Simulation summary

crystal & symmetry & system & method & remark & ab-plane electron-phonon resistivity at 300 K [μΩ cm] & phonon contribution to the c-axis resistivity at 300 K [μΩ cm] & electron-phonon coupling constant λ & conduction-electron mean free path at 300 K [nm] & measured \\
\hline
fcc Cu & - & -0.8% isotropic strain within the (001) plane & r2SCAN & - & 1.684 & 1.677 & 0.124 & 40.32 & unstrained Cu (Fm-3m): resistivity 1.67 μΩ cm (293 K, bulk), electron–phonon coupling constant 0.13 (average over Fermi surface); unstrained Cu (fcc, Fm-3m): resistivity 1.7 μΩ cm (bulk) \\
beta-LiAl & Fd-3m & -3% uniaxial strain along [111] & PBEsol & - & 24.78 & 31.70 & 0.263 & 15.97 & unstrained LiAl (Fd-3m): resistivity 21 μΩ cm (295 K), resistivity 27 μΩ cm (295 K) \\
hcp Zn & P63/mmc & -1.2% biaxial strain in the (0001) plane & r2SCAN & - & 5.056 & 5.535 & 0.374 & 19.14 & unstrained Zn (P63/mmc): resistivity 6 μΩ cm (along c, heading says room temperature, text says near 0 C); unstrained Zn (hcp, P63/mmc): electron–phonon coupling constant 0.38; unstrained Zn (hexagonal, P63/mmc): resistivity 5.9 μΩ cm (single crystal, in the basal plane, 298 K) \\
HfWC & P3m1 & - & PBEsol & doubtful & 93.19 & 86.68 & 0.206 & 5.532 & - \\